Ir3Sb2Te4 in P2_1/c | a Pourbaix diagram (r²SCAN+rVV10, with tabulated energies of ions and oxides) | largest driving force to decompose in water at pH 13 from −0.7 to 0.7 V 0.74 eV per atom
KInSe2 in I-42d | a Pourbaix diagram (r²SCAN+rVV10, with tabulated energies of ions and oxides) | largest driving force to decompose in water at pH 13 from −0.7 to 0.7 V 1.09 eV per atom
CdZnSe2 in I-42d | a Pourbaix diagram (r²SCAN+rVV10, with tabulated energies of ions and oxides) | largest driving force to decompose in water at pH 13 from −0.7 to 0.7 V 0.71 eV per atom